First-principles data

Compound & Symmetry & System & Functional & Result & measured \\
\hline
SmAlO3 & Pnma & - & PBE & bulk modulus 179 GPa & bulk modulus 198 GPa (perovskite, isotropic aggregate) \\
B1 CrN & - & - & r2SCAN+D3 & TO phonon at Γ 394 cm⁻¹ & - \\
chalcopyrite ZnSnAs2 & I-42d & lattice parameters and atomic positions from r2SCAN+rVV10 & QSGW & computed band gap 0.9 eV & band gap 0.67 eV \\
hexagonal InGaO3 & P63/mmc & on the r2SCAN structure & PBE0 & computed least direct gap 4.20 eV & InGaO3 (β-Ga2O3 type, C2/m): band gap 3.3 eV (approximate) \\
C40 VSi2 & P6_422 & - & vdW-DF2 & magnetic moment 0.0 μB/atom & - \\
MgB4 & Pnma & - & PBE & computed band gap 0.3 eV & - \\
filled skutterudite LaRu4P12 & - & - & r2SCAN+rVV10 & isotropic shear modulus 112 GPa; isotropic Young's modulus 277 GPa; isotropic Poisson's ratio 0.240; elastic constant C11 322 GPa; elastic constant C12 105 GPa; elastic constant C13 105 GPa & - \\
Mn3Al2Si3O12 & Ia-3d & - & PBE+U & isotropic shear modulus 83.5 GPa; isotropic Young's modulus 213 GPa; isotropic Poisson's ratio 0.275; elastic constant C11 272 GPa; elastic constant C12 101 GPa; elastic constant C13 101 GPa & shear modulus 96.3 GPa (Brillouin scattering), Poisson's ratio 0.274 (garnet, 298 K, Hill average from single-crystal constants, resonance), C11 310 GPa (295 K, Brillouin scattering), C12 114 GPa (295 K, Brillouin scattering) \\